PBEsol gives L12 VRh₃ (+1.6% [001] uniaxial strain) a calculated density of 11.12 g/cm³, a nearest-neighbor distance averaged over all atoms of 2.650 Å, a smallest first-neighbour distance of vanadium of 2.650 Å, a distance from vanadium to the furthest atom in its first coordination sphere of 2.678 Å and an average lateral strain of -0.460 %.
r2SCAN predicts that intermetallic Hf₂Ni (I4/mcm, no. 140) has a heat of formation of -0.33 eV per atom.
AM05 gives MgSiN₂ (R3m, no. 160) a theoretical minimum direct band gap of 1.449 eV. In experiments on MgSiN2 (Pna21), the smallest direct gap is 6.35 eV (film, optical transmittance).
PET-OMat-S (machine-learned potential) predicts that TiBiFe2O6 (R3) has an incompressibility of 139 GPa.
EAM (force field) gives intermetallic PtPd₂ (I4/mmm, no. 139) (-1% [100] uniaxial strain) an E_strained − E_unstrained of 0.910 meV atom⁻¹ and a uniaxial stress (tension positive) of -2.021 GPa.
r2SCAN+D3(BJ) predicts that MoSTe (R3m, no. 160) has a cell volume per atom of 21.1 Å³ per atom.
rev-vdW-DF2 gives Sn3SeO6 (P-1) (+1.6% biaxial strain in the (001) plane) an a of 5.706 Å, a cell length b of 7.351 Å, a unit-cell parameter c of 8.079 Å, a calculated density of 5.299 g/cm³, a nearest-neighbor distance averaged over all atoms of 1.939 Å and a smallest first-neighbour distance of tin of 2.164 Å.
PET-MAD-S 1.6 (machine-learned potential) predicts that hafnium tungsten sulfide (HfWS₄) (Pc, no. 7) has a lowest zone-centre optic mode frequency (negative when imaginary) of 68.35 cm^-1.
PBEsol predicts that Ga₂AlPAs₂ (Pm, no. 6) (under biaxial strain of +1% in the (001) plane) has a distance from aluminum to the furthest atom in its first coordination sphere of 2.459 Å and a lattice strain Δd/d_0 of the (001) planes of -0.501 %.
GFN1-xTB (tight binding) gives PtS (P42/mmc) (+2% biaxial strain in the (001) plane) (remark: doubtful: it relaxed to a cell whose proportions differ from the given one's by over 8%) an E_strained − E_unstrained of 3.598 meV atom⁻¹ and an average in-plane stress (tensile positive) of 1.586 GPa.
optB88-vdW gives SnSiGe₂ (P-4m2, no. 115) (remark: doubtful: differences from other cells or methods may come from unequal k-meshes, smearings or other settings) an isotropic shear modulus μ (Hill approximation) of 37.33 GPa, a VRH Young's modulus of 91.58 GPa, an elastic tensor component C11 of 108.5 GPa, an elastic tensor component C12 of 20.73 GPa, an elastic tensor component C13 of 37.55 GPa and an elastic tensor component C33 of 93.71 GPa.
HSE06@PBE gives an atomically thin sheet of GeSb₂Se₄ (ε_biax = -0.8% in plane) (remark: doubtful) an ionization energy of 5.03 eV.
PBEsol gives an atomically thin sheet of zinc mercury bromide (ZnHgBr₄) (ε_biax = +3.6% in plane) (remark: without LO-TO splitting) a maximum zone-center phonon frequency (no LO-TO splitting) of 168 cm^-1.
PBEsol predicts that silver tantalum oxide (AgTaO₃) (R-3c, no. 167) (-1.5% [0001] uniaxial strain) has a cell volume per atom of 11.9 Å³ per atom. As measured, unstrained AgTaO3 (R3c) has a volume of 12.10 Å³/atom (diffraction).
PBE gives tantalum niobium nitride (TaNb₃N₄) (P-6m2, no. 187) (under biaxial strain of +1.5% in the (0001) plane) a cell volume per atom of 11.2 Å³ per atom.
PBEsol gives intermetallic PtPdZn₂ (Pmmm, no. 47) (under biaxial strain of +1% in the (001) plane) an electronic density of states at the Fermi level N(E_F) of 0.201 states/eV per atom, a Fermi-surface average of v_F of 11.08 10⁵ m/s, an E_strained − E_unstrained of 2.466 meV atom⁻¹ and an average in-plane stress (tensile positive) of 2.982 GPa.
PBE predicts that Bi₃Sb₂Te₅ (R-3m, no. 166) (under an applied pressure of 4.5 GPa) has a density of electronic states g(E) within roughly 0.2 eV on either side of the Fermi level of 0.514 states/eV per atom.
rev-vdW-DF2 gives hP12-WB₂ (P6₃/mmc, no. 194) (under biaxial strain of -2.4% in the (10-10) plane) a density of electronic states g(E) within roughly 0.4 eV on either side of the Fermi level of 0.254 states/eV per atom.
PET-OMAD-S (machine-learned potential) gives gold gallium oxide (AuGaO₂) (P6₃/mmc, no. 194) (lattice fixed to that of AgGaO₂) an incompressibility of 167 GPa.
HSEsol gives Sn₂SSe (Pmn2₁, no. 31) (under biaxial strain of -1% in the (010) plane) a theoretical VBM–CBM gap of 0.92 eV.
SevenNet-0 (machine-learned potential) gives intermetallic Hf₂V (P-3m1, no. 164) (under biaxial strain of +1% in the (0001) plane) (remark: doubtful: it relaxed to a cell whose proportions differ from the given one's by over 8%) a cell volume per atom of 19.6 Å³ per atom.
PBEsol+U gives CaSnTi2O6 (P4/mmm) (remark: doubtful) a hole conductivity effective mass (directional harmonic mean) of 0.783 mₑ.
WC predicts that TiVMoSi6 (P2) has a heat of formation of -0.59 eV per atom.
PBE predicts that LaPbAlZrO₆ (F-43m, no. 216) has a heat of formation of -2.83 eV per atom.